First-principles data

| Compound | Space group | Case | Functional | Remark | Smallest direct energy gap from single-shot GW with r²SCAN orbitals and eigenvalues [eV] | Energy difference between the lowest direct and fundamental quasiparticle gaps (G₀W₀, r²SCAN starting point) [eV] | expt. |
|---|---|---|---|---|---|---|---|
| BaCuSiTe3 | Pc, no. 7 | start: r²SCAN | G₀W₀@r2SCAN | - | 2.31 | 0.11 | - |
| wurtz-kesterite Li2ZnSnSe4 | - | start: r²SCAN | G₀W₀@r2SCAN | - | 3.13 | 0.00 | band gap 1.87 eV (monoclinic) |
| Sr3CaN2I2 | Cm, no. 8 | start: r²SCAN | G₀W₀@r2SCAN | - | 3.22 | 0.07 | - |
| CH5PO3N2 | P-1, no. 2 | start: r²SCAN | G₀W₀@r2SCAN | - | 7.89 | 0.00 | - |
| NdAsO4 | P21/c | start: r²SCAN | G₀W₀@r2SCAN | 4f levels left out | 7.21 | 0.07 | - |
| LaPS | Pnma | start: r²SCAN | G₀W₀@r2SCAN | - | 1.43 | 0.48 | - |
| beta-Ga2O3 | C2/m | start: r²SCAN | G₀W₀@r2SCAN | - | 4.87 | 0.09 | smallest direct gap 4.9 eV (β, ARPES) |
| InSn2Br5 | I4/mcm | start: r²SCAN | G₀W₀@r2SCAN | - | 3.93 | 0.18 | - |
| Ag2HgSiTeSe3 | Cm, no. 8 | start: r²SCAN | G₀W₀@r2SCAN | - | 0.91 | 0.04 | - |
| ordered Cd0.5Zn0.5Te | I-42d, no. 122 | start: r²SCAN | G₀W₀@r2SCAN | - | 2.08 | 0.00 | - |
| Bi14MoO24 | P1, no. 1 | start: r²SCAN | G₀W₀@r2SCAN | - | 4.18 | 0.06 | - |
| KSn3As3 | Pnma | start: r²SCAN | G₀W₀@r2SCAN | - | 1.21 | 0.23 | - |
| SmHfF7 | P21/c, no. 14 | - | G₀W₀@r2SCAN | 4f levels left out | 11.80 | 0.00 | - |
| Sr2Ta2O7 (strontium pyrotantalate) | Cmcm, no. 63 | start: r²SCAN | G₀W₀@r2SCAN | - | 5.09 | 0.02 | band gap 4.6 eV (powder) |
| Ruddlesden–Popper Ba3Sn2O7 | - | start: r²SCAN | G₀W₀@r2SCAN | - | 4.39 | 0.33 | - |
| BiNb3O9 | P21/m | start: r²SCAN | G₀W₀@r2SCAN | - | 3.58 | 0.00 | - |
| beta-strontium carbodiimide | R-3m, no. 166 | start: r²SCAN | G₀W₀@r2SCAN | - | 6.48 | 0.97 | - |
| In2GeTe | I-42d, no. 122 | start: r²SCAN | G₀W₀@r2SCAN | - | 0.44 | 0.00 | - |
| Ga4SnSb2Te | I-42m, no. 121 | start: r²SCAN | G₀W₀@r2SCAN | - | 0.60 | 0.00 | - |
| orthorhombic magnesium silicon nitride | Pna21, no. 33 | start: r²SCAN | G₀W₀@r2SCAN | - | 6.75 | 0.45 | MgSiN2 (Pna21): smallest direct gap 6.35 eV (film, optical transmittance) |
| CsTbMgTe3 | Cmcm | start: r²SCAN | G₀W₀@r2SCAN | 4f levels left out | 3.32 | 0.08 | - |
| RhAs2 (rhodium diarsenide) | P21/c, no. 14 | start: r²SCAN | G₀W₀@r2SCAN | - | 0.87 | 0.11 | optical gap 1.15 eV (300 K, direct) |
| ordered Mg0.25Cd0.75O | P-43m, no. 215 | start: r²SCAN | G₀W₀@r2SCAN | - | 1.96 | 0.00 | - |
| layered hexagonal MgMoN2 | - | start: r²SCAN | G₀W₀@r2SCAN | - | 2.24 | 0.95 | - |